According to PET-OMAD-S (machine-learned potential), monoclinic Sn4Mg2S3Se3 (C2/m, no. 12) (pressurized to 6 GPa) has an average volume per atom of 21.1 Å3/atom.

According to GGA-PBEsol, orthorhombic CaH2F4 (Fddd, no. 70) has an average volume per atom of 10.6 Å3/atom.

According to HSE, tetragonal BeZn4Se5 (I-4, no. 82) has an average volume per atom of 21.7 Å3/atom.

At the r2SCAN+rVV10 level, Ba2MgMoO6 (Fm-3m) shows an average volume per atom of 13.1 Å3/atom.

At the r²SCAN level, Mn2FePtPd2 (P4mm) (+3% uniaxial strain along [110]) (remark: not the ground state) shows an average volume per atom of 14.8 Å3/atom.

According to r2SCAN+rVV10, Fe4C2AsSe (P-6m2) has an average volume per atom of 11.3 Å3/atom.

According to r2SCAN+D3(BJ), rhombohedral tin disulfide (R-3m, no. 166) (ε_[1-100] = +1.2%, uniaxial) has an average volume per atom of 23.3 Å3/atom.

At the PET-OMat-S (machine-learned potential) level, tetragonal MnCo3Pt2Ni2 (P-4m2, no. 115) shows an average volume per atom of 12.4 Å3/atom.

At the rev-vdW-DF2 level, ZrSeTe (P63mc) shows an average volume per atom of 28.3 Å3/atom.

At the r²SCAN level, cubic As4GeS8 (F-43m, no. 216) (pressurized to 4.5 GPa) shows an average volume per atom of 20.8 Å3/atom.

According to GGA-PBEsol, tetragonal KNi2Se2 (I4/mmm, no. 139) has an average volume per atom of 19.2 Å3/atom. Experiment gives KNi2Se2 (I4/mmm) a volume of 20.49 Å³/atom (300 K, diffraction).

At the HSE level, CdGaSbS (R3m) shows an average volume per atom of 27.3 Å3/atom.

According to HSE, cubic NbPt (Pm-3m, no. 221) has an average volume per atom of 16.7 Å3/atom.

At the r²SCAN level, rhombohedral Sc2PbZrO6 (R3, no. 146) shows an average volume per atom of 13.1 Å3/atom.

According to MACE-MPA-0 (machine-learned potential), rhombohedral AgCu (R-3m, no. 166) (ε_[0001] = -0.75%, uniaxial) has an average volume per atom of 15.2 Å3/atom.

According to PET-OMat-S+D3(BJ) (machine-learned potential), triclinic C20H13Br2Sb (P-1, no. 2) (remark: doubtful: it relaxed to a cell whose proportions differ from the given one's by over 8%) has an average volume per atom of 11.7 Å3/atom.

According to LAK, tetragonal Pb2Mg2SeTe3 (P-4m2, no. 115) has an average volume per atom of 39.1 Å3/atom.

At the r²SCAN level, orthorhombic Cu2ZnZrSe4 (Ama2, no. 40) shows an average volume per atom of 21.4 Å3/atom.

According to GGA-PBEsol, monoclinic LuScNb2Si2 (P21/m, no. 11) has an average volume per atom of 18.6 Å3/atom.

At the OFR2 level, tetragonal Y6Al2CN (P4/mmm, no. 123) shows an average volume per atom of 22.1 Å3/atom.

According to rev-vdW-DF2, orthorhombic NaSr2Ca2B3N6 (Fmmm, no. 69) has an average volume per atom of 14.4 Å3/atom.

At the r2SCAN+D3(BJ) level, 4H-niobium diselenide (P-6m2, no. 187) shows an average volume per atom of 21.9 Å3/atom. In experiments on NbSe2 (P-6m2), the volume is 22.24 Å³/atom (diffraction).

At the SevenNet-0 (machine-learned potential) level, TiMnO4 (P21/c) (+2% biaxial strain in the (001) plane) shows an average volume per atom of 10.5 Å3/atom.

At the PET-OMat-S (machine-learned potential) level, tetragonal Ta3V4 (I4/mmm, no. 139) shows an average volume per atom of 15.6 Å3/atom.